Computed values

With PBEsol, we obtain for Ba2Ge6Sr [Immm] a D(E) averaged from about 0.2 eV below to about 0.2 eV above E_F of 0.324 states/eV per atom, a G_VRH of 13.46 GPa, a VRH-averaged elastic modulus E of 35.92 GPa, a Voigt-Reuss-Hill Poisson ratio ν_VRH of 0.334, a polycrystalline P-wave velocity of 3.274 km/s and a S-wave velocity of the polycrystalline material of 1.635 km/s.
With WC, we obtain for the neutral point defect V_{N} in NSc2TiZn [P4/mmm] (30-site supercell) a D(E) averaged from about 0.4 eV below to about 0.4 eV above E_F of 0.701 states/eV per atom.
With r²SCAN, we obtain for a (10-10) slab of AlIn2La6 [P-62m] (14.6 Å slab) an average nearest-neighbor distance of 3.250 Å, a slab thickness d between the centres of the outermost atoms of 12.67 Å and a minimum interatomic distance of 3.190 Å.
With rVV10, we obtain for Cl8GeSn2 [P2_1/c] a compression modulus of 21 GPa.
With HSE06, we obtain for the (110) surface of Ru2CoNi2Al5 [P4mm] (4.2 Å film) a D(E) averaged from about 0.2 eV below to about 0.2 eV above E_F of 0.402 states/eV per atom.
With vdW-DF-cx, we obtain for a (001)-cut slab of Au4Cu2Zn3 (slab thickness of about 12 Å, indexed in the ordered cell, Au atoms nearest the surface replaced with Pd) (remark: doubtful) a D(E) averaged from about 0.2 eV below to about 0.2 eV above E_F of 0.298 states/eV per atom.
With r2SCAN+rVV10, we obtain for CrFeRh14 [P4/mmm] (remark: doubtful) a D(E) averaged from about 0.4 eV below to about 0.4 eV above E_F of 1.155 states/eV per atom, a degree of spin polarisation around E_F of 6.87 % and a maximum local spin moment of 3.420 μB.
With SevenNet-l3i5 (machine-learned potential), we obtain for a (100) slab of Ni8PtV2 [C2/m] (12.4 Å slab) a surface energy of 2.68 J m⁻².
With r²SCAN, we obtain for the (101) surface of Sc3RhNi2 [P4/mmm] (9.0 Å film) an average nearest-neighbor distance of 2.619 Å, a slab thickness d between the centres of the outermost atoms of 7.809 Å and a minimum interatomic distance of 2.518 Å.
Calculations on the (010) surface of Rh3CuZn2 [Cmmm] (6.3 Å film) with HISS yield an E_vac − E_F of 4.92 eV.
Calculations on a (10-11) slab of BiF6Fr2 [P-3m1] (7.6 Å slab) with HSE06 yield a calculated VBM–CBM gap of 0.00 eV.
With r²SCAN, we obtain for a (100) slab of B2CrW [I4_1md] (6.0 Å slab) (remark: doubtful: it includes the strain energy of another functional's geometry) a surface energy of 3.91 J m⁻².
In experiments on undoped SrNb2V2O11 (Cm), the band gap is 2.01 eV (powder, UV-vis diffuse reflectance). With HISS, we obtain for Sn substituting for V (site 1 of 2) in SrNb2V2O11 [Cm] (1 in 4) a calculated maximum bandgap in the neighbourhood of the Fermi energy of 3.399 eV, a calculated energy gap between occupied and unoccupied states of 3.399 eV, a net μ_spin per cell of 1 μB and a maximum local spin moment of 0.863 μB.
Calculations on Al2CuTe6Zn2 [P1] with PET-OMat-S (machine-learned potential) yield a G_VRH of 13.93 GPa, a VRH-averaged elastic modulus E of 36.36 GPa, a highest Γ-point phonon frequency of the simulation cell of 302.4 cm^-1, a ΔH_mix relative to Zn3Al2Te6 (R3) and Cu3Al2Te6 (R3) of 10.1 meV atom⁻¹, a Voigt-Reuss-Hill Poisson ratio ν_VRH of 0.306 and a polycrystalline P-wave velocity of 3.136 km/s.
With PBEsol, we obtain for Mn4Ir2Rh4Pt2AlGa3 [Fmm2] a mean atomic volume of 13.6 Å^3/atom.
With r2SCAN+D3(BJ)-ATM, we obtain for the point defect Sc_{Nb} (site 1 of 2) in triclinic bismuth orthoniobate (substitution level 1/4) a substitution energy of 1.57 eV.
Calculations on the point defect Si_{In} in InNTi3 [C2/m] (substitution level 1/6) with HSE06 (remark: doubtful: it includes the strain energy of another functional's geometry) yield a substitution energy of -0.84 eV.
Calculations on the point defect Al_{Co} in CoGaGe [Pnma] (substitution level 1/8) with HSE06 yield a substitution energy of 0.30 eV.
With PBEsol, we obtain for the point defect Cd_{Ga} (next to 1 In, 1 S and 2 Se) in a sheet of GaIn3SSe3 (substitution level 1/4) an electron affinity (EA) of 5.65 eV.
Experiment gives HgSe (F-43m) an ionisation energy of 5.8 eV (photoelectric threshold). With sX-LDA, we obtain for the (110) surface of HgSe [Pmn21] (7.8 Å film) a valence band maximum below the vacuum level of 6.11 eV.
Calculations on a neutral Ru vacancy (site 1 of 2) in Ru2Ni3CuAl6 [P4mm] (48-atom cell) with r²SCAN yield a D(E) averaged from about 0.4 eV below to about 0.4 eV above E_F of 0.371 states/eV per atom.
With PBEsol, we obtain for a neutral Ti interstitial in Ti6Sn2O [Fm-3m] (36-atom cell, from the pure elements) a ΔE_f of 3.97 eV.
Calculations on wolframite-type gallium orthotantalate with r2SCAN+rVV10 yield a mean atomic volume of 10.5 Å^3/atom.
With PBEsol, we obtain for Mo substituting for Co in Ta2Co [I4/mcm] (1 in 8) a D(E) averaged from about 0.4 eV below to about 0.4 eV above E_F of 0.991 states/eV per atom.